compound; space group; case; functional; remark; result; experiment
high-temperature tetragonal NbPO5; -; -; MACE-MPA-0 (machine-learned potential); -; V/N 12.8 A^3/atom; NbPO5 (P4/n): volume 11.97 Å³/atom (diffraction)
orthorhombic MgLiN; -; (001) facet, 12.5 Å film; MACE-MPA-0+D3(BJ) (machine-learned potential); -; surface energy γ 2.26 J m-2; -
bulk Janus 3R-MoSSe; -; two-dimensional structure, 1 layer; optB88-vdW; doubtful; VBM depth below vacuum 5.55 eV; -
ScGaO3; Cm, monoclinic; -; MACE-MPA-0 (machine-learned potential); -; formation energy from the elements -2.77 eV atom⁻¹; -